[r²SCAN+rVV10] rhombohedral Sr2CuAl (R3m, #160): formation energy = -0.13 eV per atom
[r²SCAN+D3(BJ)] trigonal BeTe (P-3m1, #164): unit-cell parameter a = 3.943 angstrom, c lattice constant = 6.967 angstrom, mass density = 4.837 g/cm^3, average distance from each atom to its closest neighbor = 2.450 angstrom [observed: BeTe (F-43m): density = 5.09 g/cm³]
[GFN1-xTB (tight binding)] cubic TiPd7 (Fm-3m, #225), -1.5% (001) biaxial strain: cell volume per atom = 15.4 Å3/atom
[PBEsol] rhombohedral Hf2Cu3Ga (R-3m, #166): lowest zone-center optical phonon frequency (negative if imaginary) = 102.3 cm⁻¹
[PBEsol] trigonal ordered Cd0.75Hg0.25Se (P3m1, #156): cell volume per atom = 28.3 Å3/atom
[optB88-vdW] cubic CaAgRhH6 (F-43m, #216) (remark: doubtful): hole eff. mass (directional harmonic avg.) = 1.252 m_e
[r²SCAN] hexagonal NiCo2SiGe (P-6m2, #187), at 12 GPa: cell volume per atom = 11.4 Å3/atom
[PBEsol+SOC] PtNi2Cu3 (P-6m2): density of states N(E) averaged over approximately EF ± 0.2 eV = 0.781 states/eV per atom
[r²SCAN] tetragonal Fe2CoPtNi2 (P4mm, #99): cell volume per atom = 12.0 Å3/atom
[DSH+SOC] K4SnPbSe2Te2 (Pm): calculated band-gap energy = 1.69 eV
[PBEsol] tetragonal YRuZn2 (I4/mmm, #139): formation energy = -0.26 eV per atom
[SevenNet-0 (machine-learned potential)] monoclinic GaAl3N3As (Cm, #8), at 2 GPa: lowest zone-center optical phonon frequency (negative if imaginary) = 93.20 cm⁻¹
[PBEsol] orthorhombic Sc2Ni2Si (Immm, #71), -2.25% (001) biaxial strain: cell volume per atom = 14.7 Å3/atom
[PET-OMat-S (machine-learned potential)] hexagonal MgPd2In3 (P6/mmm, #191): formation energy = -0.21 eV per atom
[PBEsol] orthorhombic TaNb2MoP4 (Pmm2, #25): formation energy = -1.00 eV per atom
[rMS-RPBEl] tetragonal MgRhCu2 (P4/mmm, #123): density of states N(E) averaged over approximately EF ± 0.4 eV = 0.523 states/eV per atom
[HISS+SOC] tetragonal AgCuGa2Se4 (I-42m, #121): electron effective mass m* = 0.13 m_e
[r²SCAN] beta-Lu2Si2O7: mass density = 6.238 g/cm^3, average distance from each atom to its closest neighbor = 1.731 angstrom, unit-cell parameter a = 6.758 angstrom, b-axis lattice constant = 8.831 angstrom, c lattice constant = 4.727 angstrom, β (conventional cell) = 102.1 deg [observed: density = 6.23 g/cm³ (thortveitite type, monoclinic), a = 6.762, b = 8.835, c = 4.711 Å (293 K, X-ray diffraction, on the paper's own axes)]
[PBEsol+DMFT] cubic HfVF6 (Fm-3m, #225), cell parameters taken from HfNbF6: calculated band-gap energy = 4.07 eV
[PBEsol] Cs2PoBrCl5 (I4mm) (remark: without LO-TO splitting): highest Γ-point phonon frequency = 273 cm⁻¹
[r²SCAN] cubic KBaHf2O6 (Fm-3m, #225) (remark: doubtful): cell volume per atom = 14.4 Å3/atom
[r²SCAN0] K3BiTe4 (I-43m): calculated lowest direct bandgap = 1.015 eV
[SG4] rhombohedral BaRh2Sb (R-3m, #166) (remark: without LO-TO splitting): highest Γ-point phonon frequency = 219 cm⁻¹
[r²SCAN] orthorhombic NbV4Ge (Cmmm, #65): cell volume per atom = 14.3 Å3/atom